Simulation summary

| Formula | Symmetry | System | experiment | Theory | Remark | Calculated bandgap [eV] |
|---|---|---|---|---|---|---|
| rhombohedral BaTiO3 | - | - | BaTiO3 (tetragonal, P4mm): band gap = 3.3 eV | PBEsol | - | 2.23 |
| tetragonal KScTi2O6 | I-42m | - | - | HSE03 | - | 3.23 |
| monoclinic Ge7Si | C2/m | - | - | GFN1-xTB (tight binding) | - | 0.15 |
| hexagonal Ba2Mn2Sb2O | P6_3/mmc | ε_biax = +2% in the (0001) plane | unstrained Ba2Mn2Sb2O (P63/mmc): band gap = 0.61 eV (single crystal, transport gap) | AM05 | - | 0.00 |
| orthorhombic perovskite KNbO3 | - | applied [001]–[010] shear of +4.5% | - | PBEsol | - | 1.84 |
| Sn2S3Se | Cm | Cm order | - | r²SCAN+rVV10 | - | 1.24 |
| trigonal W2Se3Te | P-3m1 | P-3m1 chemical order, 24% hetero-pairs | - | HSE06@PBE | - | 0.90 |
| tetragonal Ag8O3S | P-42m | - | - | PBEsol0 | - | 2.12 |
| HfS2 | - | sheet | - | HSE06@PBE | - | 2.25 |
| antifluorite Li2Te | Fm-3m | pressurized to 2 GPa | - | r2SCAN | - | 2.83 |
| SnGeSe2 | Pmn21 | - | - | HSE06 | - | 0.84 |
| triclinic MgCd2ZnSe4 | P1 | - | - | HSE06@PBE | - | 1.89 |
| hexagonal Ge3Si3N8 | P-6 | ε_biax = +1.2% in the (0001) plane | - | PBE | - | 2.98 |
| 4H-SnS2 | - | - | band gap = 2.22 eV (4-layer polytype, optical absorption) | r2SCAN | - | 1.60 |
| rutile (TiO2) | - | ε_biax = +2.4% in the (001) plane | unstrained TiO2 (rutile, P42/mnm): band gap = 3.0 eV (bulk) | HSE03 | - | 3.12 |
| CoAgAl2 | P4/mmm | - | - | WC | - | 0.00 |
| cubic LuBiAl2O6 | Fm-3m | pressurized to 3 GPa | - | PBE0@PBE | - | 4.72 |
| orthorhombic CsSnBr2I | Amm2 | +2% strain along [001], no Poisson relaxation | unstrained CsSnBr2I (alloy, Pm-3m): band gap = 1.65 eV (optical absorption onset) | PBE+D3(BJ) | - | 0.43 |
| orthorhombic InAlAsSb | Pmm2 | - | - | HSE06@PBE | - | 0.76 |
| SnSiO4 | Cmmm | -3% biaxial strain in the (001) plane | - | HSE06@PBE | - | 4.59 |
| monoclinic NiWO4 | P2/c | -1.2% axial strain in the [100] direction | unstrained NiWO4 (monoclinic wolframite, P2/c): band gap = 3.0 eV (powder, 300 K, optical absorption) | BLYP | - | 0.53 |
| monoclinic PtSn2Nb2S10 | Cm | - | - | PBE0@PBE | doubtful: the step to a band edge, which was taken from another method's bands, may not hold here | 0.85 |
| trigonal Ga2AlP2Sb | P3m1 | with the lattice vectors of Ga2AlP2As | - | BLYP | doubtful: so small a gap may close between the k-points | 0.03 |
| rhombohedral NaLiNb2O6 | R3 | ε_biax = +1.5% in the (11-20) plane | - | optB88-vdW | - | 3.12 |
| α-GeTe | R3m | - | optical gap = 0.8 eV (crystalline, approximate absorption edge, probably Burstein-shifted above the true gap) | HSE06 | - | 0.94 |
| orthorhombic AlBN2 | Pmm2 | - | - | PBEsol+D3 | - | 2.40 |
| tetragonal Ba3Ti2SnO9 | P4/mmm | ε_biax = +0.8% in the (100) plane | - | PBE+U | - | 1.77 |
| tetragonal LuTaO4 | I4_1/amd | - | - | PBEsol | - | 4.23 |
| GaAlNP | R3m | at 6 GPa | - | PBE | - | 0.00 |
| AgLiS | Cmcm | -1% biaxial strain in the (010) plane | - | PBEsol | - | 1.23 |
| hexagonal MoVP2I2 | P-6m2 | - | - | HSEsol | - | 0.00 |
| ScAlN2 | P3m1 | on the lattice of GaAlN2 | - | PBE0 | - | 5.08 |